Calculated properties

When LiF (Fm-3m) is measured, the volume is 8.17 Å³/atom (diffraction). PET-OMAD-S (machine-learned potential) gives B1 lithium fluoride a mean atomic volume of 8.0 Å3/atom.